Simulation summary

Within PBEsol, Ni<sub>2</sub>CoFe [Pmm2] (-3% biaxial strain in the (001) plane) is found to have a V/N of 10.3 Å³/atom.

tungsten trisulphide [P-42<sub>1</sub>m] was studied in PET-OMAD-S (machine-learned potential), where its V/N equals 25.0 Å³/atom.

MoVC [I-4m2] was studied in PBEsol, where its V/N equals 11.6 Å³/atom.

cristobalite-type boron orthophosphate [I-4] was studied in PBE+D3(BJ), where its V/N equals 10.6 Å³/atom. Measurements on it find a volume of 10.38 Å³/atom (diffraction).

Within PBEsol, AlGa<sub>3</sub>N<sub>4</sub> [P3m1] (+2% biaxial strain in the (0001) plane) is found to have a V/N of 11.5 Å³/atom.

SnGe<sub>3</sub>Te<sub>4</sub> [C2/m] (-3.6% uniaxial strain along [100]) was studied in MACE-MPA-0 (machine-learned potential), where its V/N equals 28.1 Å³/atom.

Within LDA, GaAuNI [R3m] (remark: doubtful: it relaxed to a cell whose proportions differ from the given one's by over 8%) is found to have a V/N of 19.2 Å³/atom.

Within PET-MAD-S 1.6 (machine-learned potential), CsCl-type LiAu [Pm-3m] is found to have a V/N of 15.0 Å³/atom.

Within PBEsol, Ti<sub>2</sub>ZrHfO<sub>8</sub> [Pmm2] is found to have a V/N of 10.3 Å³/atom.

magnesium silicon nitride [R3m] (+3% biaxial strain in the (0001) plane) was studied in LDA, where its V/N equals 11.1 Å³/atom.

ZnAl2SnO6 [P-3m1] was studied in MACE-MPA-0+D3(BJ) (machine-learned potential), where its V/N equals 11.2 Å³/atom.

GeW<sub>2</sub> [I4/mmm] was studied in PET-OMAD-S (machine-learned potential), where its V/N equals 15.1 Å³/atom.